Simulation summary

formula & symmetry & case & functional & theoretical band gap E$_{g}$ [eV] & lab value \\
\hline
tetragonal K$_{2}$MgSnS$_{4}$ & I$\bar{4}$2m & - & DD-PBE0 & 4.26 & - \\
rhombohedral CsRhSe$_{2}$ & R3m & - & QSGW & 2.15 & - \\
Li2AuI & Fm-3m & - & SCAN+rVV10 & 0.46 & - \\
monoclinic Ba$_{2}$MgIn$_{3}$ & Cm & +0.75% biaxial strain in the (001) plane & HISS & 0.00 & - \\
tetragonal BeSe & P4$_{2}$/mnm & - & QSGW & 4.42 & BeSe (F-43m): band gap 4.0 eV \\
monoclinic MgZn$_{3}$S$_{2}$Te$_{2}$ & C2 & -0.8% uniaxial strain along [100] & mBEEF & 2.29 & - \\
monoclinic AgGaO$_{2}$ & C2/m & - & GW (G0W0@r2SCAN) & 2.07 & AgGaO2 (3-layer polytype, R-3m): band gap 2.5 eV (powder, diffuse reflectance) \\
hexagonal WTaS$_{2}$Se$_{2}$ & P$\bar{6}$m2 & - & MS-PBEl & 0.00 & - \\
trigonal KIrS$_{2}$ & P3m1 & - & evGW0@r2SCAN & 1.95 & - \\
rhombohedral Sr$_{2}$CuZn & R3m & +3.6% uniaxial strain along [11-20] & rVV10 & 0.00 & - \\
orthorhombic AgCuAlIn$_{3}$ & I2$_{1}$2$_{1}$2$_{1}$ & - & DFT-r2SCAN & 0.00 & - \\
monoclinic Mg$_{2}$Hg$_{2}$Te$_{3}$Se & Cm & - & DFT-HSE06 & 1.27 & - \\
cubic Hf$_{3}$NbC$_{4}$ & Pm$\bar{3}$m & - & LAK & 0.00 & - \\
rhombohedral ZnAlAsTe & R3m & - & LC-ωPBE & 6.45 & - \\
tetragonal Mg$_{5}$InGa & P4/mmm & - & DFT-r2SCAN & 0.00 & - \\
BAl3P3As & Pmm2 & - & DFT-r2SCAN & 1.09 & - \\